When α-PbO2-type SnO2 (Pbcn) (+1.6% biaxial strain in the (001) plane) is calculated with GGA-PBEsol, the strain energy per atom is 5.567 meV/atom and the ⟨σ∥⟩ (tension positive) is 4.557 GPa.

When hexagonal zirconium disulfide (ZrS₂) (P6₃mc) (uniaxially strained by +3% along [112̄0], zero transverse strain) is calculated with HSE06+D3, the calculated electronic band gap is 1.95 eV. Experimentally, unstrained ZrS2 (phase not stated) has a band gap of 1.68 eV (indirect).

When orthorhombic GaAl₂P₃ (Imm2) is calculated with GFN1-xTB (tight binding), the average volume per atom is 21.7 Å^3/atom.

When cubic TiRh₄Pt (F4̄3m) is calculated with r²SCAN, the average volume per atom is 15.0 Å^3/atom.

We ran DFT-LDA on tetragonal Fe₂PtPd (P4/mmm) (+1.6% biaxial strain parallel to (001)) and found that its DOS near EF (about ±0.2 eV) is 0.739 states/eV per atom, its average Fermi velocity is 4.044 10⁵ m/s, its spin polarization P close to the Fermi level is -34.13 %, its maximum local spin moment is 2.738 Bohr magnetons, its strain energy per atom is 5.734 meV/atom and its ⟨σ∥⟩ (tension positive) is 4.463 GPa.

When tetragonal BeZnGe₂N₄ (I4̄) is calculated with optPBE-vdW, the hole eff. mass (directional harmonic avg.) is 0.496 m_e.

When hexagonal Ta₂VC (P6₃/mmc) is calculated with SevenNet-0 (machine-learned potential), the bulk modulus B0 is 224 GPa.

We ran optB88-vdW on Cu3Au-type VIr₃ ([001] axis strained uniaxially by +3%) and found that its lowest zone-center optical phonon frequency (negative if imaginary) is 87.92 cm-1.

We ran r²SCAN on orthorhombic yttrium orthoaluminate (YAlO₃) (Pmc2₁) (remark: without LO-TO splitting) and found that its maximum zone-center phonon frequency (no LO-TO splitting) is 805 cm-1.

When TaVAu6 (Cmmm) is calculated with SevenNet-0 (machine-learned potential), the average volume per atom is 17.5 Å^3/atom.

We ran r²SCAN on monoclinic Ag₂B₂TeS₂Se (C2) (+2.4% biaxial strain parallel to (001)) and found that its unit cell dimension a is 10.54 Å, its unit-cell edge length b is 5.600 Å, its lattice parameter c is 6.058 Å, its ρ is 5.551 g/cc, its mean nearest-neighbor separation is 2.173 Å and its shortest S–X distance (X in the first shell) is 1.936 Å.

When orthorhombic magnesium titanate (MgTiO₃) (Cmcm) is calculated with HSE, the average volume per atom is 9.6 Å^3/atom. Experimentally, MgTiO3 (R-3) has a volume of 10.25 Å³/atom (diffraction).

When tetragonal zirconium tetrachloride (ZrCl₄) (I4̄2m) is calculated with rVV10 (remark: without LO-TO splitting), the maximum zone-center phonon frequency (no LO-TO splitting) is 391 cm-1.

When orthorhombic Ba₂Zn₄Bi₃P (C222) (under biaxial strain of +3% in the (001) plane, other dimensions fixed) is calculated with r²SCAN (remark: without LO-TO splitting), the maximum zone-center phonon frequency (no LO-TO splitting) is 172 cm-1.

We ran GGA-PBEsol on monoclinic Li₂YScSe₃S (Pm) (remark: doubtful) and found that its CBM effective mass is 0.47 m_e.

When tetragonal TiAlC₂ (P4/mmm) is calculated with RPA@r2SCAN, the ΔEf is -0.14 eV per atom.